Calculated properties

r²SCAN run on V2Co2Ir2ZnAl in P-4m2 finished: heat of formation = -0.5 eV atom⁻¹
r²SCAN run on Tl3Mg2SbS6 in C2/m finished: heat of formation = -0.8 eV atom⁻¹
r²SCAN run on Sc4AuS2 in Cmcm finished: heat of formation = -1.5 eV atom⁻¹
r2SCAN+U run on Cu2NiTaO6 in P1 finished: heat of formation = -1.6 eV atom⁻¹
r2SCAN+rVV10 run on Ba(NH3)2S2 in P-1 finished: heat of formation = -0.7 eV atom⁻¹
r²SCAN run on CuAg2Au9 in P4/mmm finished: heat of formation = 0.0 eV atom⁻¹
r²SCAN run on Ag6GaSn in P4/mmm finished: heat of formation = 0.0 eV atom⁻¹
r2SCAN+rVV10 run on C6H14Cl3N2NaO8 in P-1 finished: heat of formation = -0.8 eV atom⁻¹
r²SCAN run on Ba2ZnGe in P21/m finished: heat of formation = -0.5 eV atom⁻¹
r²SCAN run on Na3WN3 in Cc finished: heat of formation = -0.6 eV atom⁻¹; vs measured: formation enthalpy -358.7 kJ/mol (high-temperature calorimetry)
r²SCAN run on Mg3Rh8B6 in Fmmm finished: heat of formation = -0.5 eV atom⁻¹
r2SCAN+rVV10 run on La4Pd3Bi8 in P-4m2 finished: heat of formation = -0.8 eV atom⁻¹
r²SCAN run on PbS3O10 in Pbcn finished: heat of formation = -1.4 eV atom⁻¹
r2SCAN+rVV10 run on K2Pa2PuTe6 in C2/m finished: heat of formation = -1.2 eV atom⁻¹
r²SCAN run on Zr2NbPt in P4/mmm finished: heat of formation = -0.5 eV atom⁻¹
r²SCAN run on Ba2Sc2Mg15 in R-3m finished: heat of formation = 0.0 eV atom⁻¹
r²SCAN run on Zr3Ni5 in Cmcm finished: heat of formation = -0.4 eV atom⁻¹
r²SCAN run on Mg7Ag12Ga in R3m finished: heat of formation = -0.1 eV atom⁻¹
r²SCAN run on ScTaIr2 in Pm finished: heat of formation = -0.8 eV atom⁻¹
r²SCAN run on Rh2IrInB in P4/mmm finished: heat of formation = -0.4 eV atom⁻¹
r2SCAN+rVV10 run on C20H11N3 in P-1 finished: heat of formation = 0.1 eV atom⁻¹
r²SCAN run on Sc4Ir3Pd in P4/mmm finished: heat of formation = -1.1 eV atom⁻¹
r2SCAN+rVV10 run on ordered CsPbBr0.5Cl2.5 in Amm2 finished: heat of formation = -1.8 eV atom⁻¹
r²SCAN run on Ni3Cu in Pmmn finished: heat of formation = 0.1 eV atom⁻¹